Simulation summary

compound, space group, theory, volume [Å³ per atom], expt.
Na2 Pb1 Sr1, "P63/mmc, no. 194", r2SCAN, 35.7, -
As1 Cs1 O6 W1, "P3, no. 143", r2SCAN, 16.7, -
Ag3 Au1 Br4, "Pm-3m, no. 221", r2SCAN+rVV10, 23.5, -
1T-lithium titanium disulfide, -, r2SCAN+rVV10, 15.9, volume 16.03 Å³/atom (diffraction)
lutetium trichloride (LuCl3), "C2/m, no. 12", rev-vdW-DF2, 28.6, -
Po2 Tl1, "I4/mmm, no. 139", r2SCAN+rVV10, 39.9, -
GaSeBr, P63mc, HSE06+D3, 26.5, -
H3 Na1 Se2, "P21, no. 4", rev-vdW-DF2, 18.9, -
Ag1 Bi1 Cu2 Te4, "I-42m, no. 121", r2SCAN, 30.3, -
2H-LiNbS2, "P63/mmc, no. 194", HSE06, 15.6, volume 15.49 Å³/atom (diffraction)
Na2Sn2O3, P1, r2SCAN, 17.7, -
As3 Ge1 Th4, "Pm-3m, no. 221", PBEsol, 26.5, -